Calculated properties

HSE predicts that ZnGePAs [R3m] has an incompressibility of 68 GPa.

GGA-PBEsol predicts that Nb4W [I4/m, #87] (-0.75% biaxial strain in the (001) plane) has a minimum optical phonon frequency ω_min at the Γ point (imaginary modes negative) of 147.9 cm-1.

r²SCAN+D3(BJ) predicts that WSTe [R3m, #160] (+2% biaxial strain in the (0001) plane) has a cell length a of 3.412 Å, a c of 39.65 Å, a crystallographic density D_x of 8.562 g/cm^3, a mean nearest-neighbor separation of 2.535 Å, a minimum distance from Te to its nearest neighbors of 2.713 Å and a first-shell Te bond distance (max.) of 2.714 Å.

vdW-DF3-opt2 gives Ti3MoSi2 [Fmm2, #42] a volume per atom of 15.0 Å³/atom.

SevenNet-l3i5 (machine-learned potential) gives ScCoRhSi2 [I-4m2, #119] an incompressibility of 156 GPa.

WC gives Cu3NbSe3Te [R3m, #160] a hole effective mass m_h* harmonically averaged over directions of 0.524 m0.

HSE predicts that chalcopyrite CuGaTe2 [I-42d, #122] (+1.5% uniaxial strain along [001]) has a minimum optical phonon frequency ω_min at the Γ point (imaginary modes negative) of 58.18 cm-1.

HSE predicts that alpha-GeTe (+1% biaxial strain in the (0001) plane, other dimensions held) has a computed band-gap energy of 0.85 eV. As measured, unstrained GeTe (distorted rock salt, R3m) has a band gap of 0.6 eV.

LDA predicts that Ca3CdO4 [Cmmm, #65] (remark: doubtful: it includes the strain energy of another functional's geometry) has a formation energy from the elements of -2.87 eV atom⁻¹.

mTASK predicts that ordered Sc0.25In0.25Al0.5N [C2/m, #12] (+0.8% biaxial strain in the (100) plane) has a computed band-gap energy of 2.97 eV.

r²SCAN gives Ba2SrPbPt2O6 [Cm, #8] (+0.8% biaxial strain in the (010) plane) a computed direct band gap of 1.351 eV.

LAK predicts that Ge2C [I-4m2, #119] (remark: doubtful: it includes the strain energy of another functional's geometry) has a formation energy from the elements of 0.56 eV atom⁻¹.

GGA-PBEsol gives WRu3Al2 [P4/mmm, #123] (-1% biaxial strain in the (100) plane) a minimum optical phonon frequency ω_min at the Γ point (imaginary modes negative) of 110.5 cm-1.

HSE gives CsKNaP [P-3m1, #164] (remark: without LO-TO splitting) a highest-frequency Γ mode without LO–TO splitting of 184 cm-1.

GGA-PBEsol predicts that Au2AgCuIn2 [C2] has a cell length a of 8.924 Å, a cell parameter along the b axis of 5.427 Å, a c of 5.253 Å, a crystallographic density D_x of 12.24 g/cm^3, a mean nearest-neighbor separation of 2.710 Å and a lattice angle β of the conventional cell of 122.0 degrees.

r²SCAN predicts that Na2LaYTe4 [P2/m, #10] has a highest Γ-point phonon frequency of the simulation cell of 177.4 cm-1.

GGA-PBEsol gives CuHg2GaTe3S [Cm, #8] (+3.6% biaxial strain in the (001) plane, other dimensions held) a mean nearest-neighbor separation of 2.538 Å, a minimum distance from Te to its nearest neighbors of 2.623 Å and a first-shell Te bond distance (max.) of 2.860 Å.

CAM-B3LYP gives ordered In0.375Ga0.625P0.25As0.75 [R3m, #160] (+1.6% biaxial strain in the (0001) plane, other dimensions held) a computed band-gap energy of 2.74 eV.

HSEsol gives NiGaO3 [P6_3/mmc, #194] a volume per atom of 9.7 Å³/atom.

r²SCAN predicts that NaPtPS4 [I4/mcm] has a crystallographic density D_x of 3.760 g/cm^3, a mean nearest-neighbor separation of 2.249 Å, a cell length a of 7.318 Å, a c of 12.45 Å and a mean Pt–neighbor distance (4 nearest neighbors) of 2.332 Å.

r²SCAN gives CdMg2SO2 [Cm, #8] a mean O–neighbor distance (4 nearest neighbors) of 2.089 Å and a mean S–neighbor distance (4 nearest neighbors) of 2.452 Å.

LDA predicts that β-Si3N4 [P6_3/m, #176] (+1% biaxial strain in the (0001) plane) has an E_strain of 3.589 meV per atom and an avg. in-plane stress (+ = tension) of 5.555 GPa.

PET-OMat-S (machine-learned potential) gives CsAgHfF6 [P312, #149] (+2.25% shear strain between [1-100] and [11-20]) an E_strain of 0.167 meV per atom and a τ of 0.111 GPa.

r²SCAN predicts that Cu2TiAs2 [P-3m1, #164] has an electronic DOS in a window of about ±0.2 eV centered on the Fermi energy of 0.232 states/eV per atom.